compound  symmetry  system  theory  result  measured
NiPdF6  R-3  -  r²SCAN+U  net magnetic moment μ 0.2 μB/atom  saturation moment per atom = 0.177 μB (LiSbF6 type, 4.2 K, magnetization vs 1/H)
(001)-oriented BCo$_4$Ge surface  Pnma, No. 62  -  r2SCAN  adsorption energy of intact NH$_3$ (r²SCAN) -0.90 eV  -
Li$_5$NaO$_3$  P4/nmm, No. 129  -  r2SCAN  ΔH$_f$ -1.9 eV atom⁻¹  -
AlFeHf  Imma, No. 74  double counting: fixed, kelvin: 600, wavelength: 633  r²SCAN+DMFT at 600 K with a fixed double counting  calculated paramagnetic-state gap in the dynamical mean-field theory calculation of optical properties 0.0 eV; DMFT-calculated reflectivity R at λ = 633 nm 60 %; DMFT-calculated linear absorption coefficient for 633 nm light 74.2 per μm; DMFT optical conductivity integrated up to 0.5 eV, normalized to the band-structure value 88 %; DMFT-calculated solar-weighted absorptance of the optically smooth metal 39 %; light transmittance τ$_v$ (metal film, thickness 10 nm, DMFT) 24 %  -
magnesium disulfate  P-1, No. 2  -  r2SCAN  calculated energy gap 6.6 eV  -
AlB$_2$Fe$_2$  Cmmm, No. 65  no spin  r2SCAN  average volume per atom 9 A^3/atom  AlB2Fe2 (Cmmm): volume = 9.28 Å³/atom (diffraction)
Ga$_2$Mg$_3$Se$_6$  C2, No. 5  -  r2SCAN  theoretical density 3.98 g/cc; decomposition energy ΔE$_d$ (compound minus competing phases) 29 meV atom⁻¹; cohesive energy (E$_{coh}$) 3.47 eV atom⁻¹  -
CsHf$_6$N$_{12}$Zr$_3$  C2/m, No. 12  -  r2SCAN  K$_0$ 84 GPa  -
celestine (strontium sulphate)  -  -  HSE06  net magnetic moment μ 0.0 μB/atom  -
calcite calcium carbonate  -  H interstitial  r²SCAN, against HSE06's band edges  E$_C$ − E$_D$ 3.75 eV; E$_A$ − E$_V$ 3.38 eV; depth of the deepest CTL from the closest band edge 3.38 eV; defect formation energy of the +1 hydrogen interstitial at the valence band edge with respect to gaseous H$_2$ -1.46 eV  -
CuMg$_2$O$_3$  Immm, No. 71  -  r²SCAN+U+rVV10  net magnetic moment μ 0.0 μB/atom  -
CoNaNiO$_4$  C2/m, No. 12  -  r²SCAN+U+rVV10  calculated energy gap 0.9 eV  -